First-principles data

Task: estimate the PBEsol result for Pb substituting for Sn in a sheet of ZrTi2Sn2Se10 (1 in 6).
Answer: work function Φ 5.5 eV

Task: estimate the HSE06 result for Ni3Ag3Au2In16 [I222].
Answer: cell volume per atom 21 A^3/atom

Task: estimate the r2SCAN result for Sc6RuCo [I4/mmm] (remark: doubtful).
Answer: lowest zone-centre optic mode frequency (negative when imaginary) 67.22 cm⁻¹

Q: What does optB86b-vdW give for InTe [R-3m]?
A: The theoretical direct band gap is 0.217 eV.
In the lab, InTe (tetragonal TlSe-type, I4/mcm) shows a band gap of 0.4 eV (77 K, scanning tunnelling spectroscopy).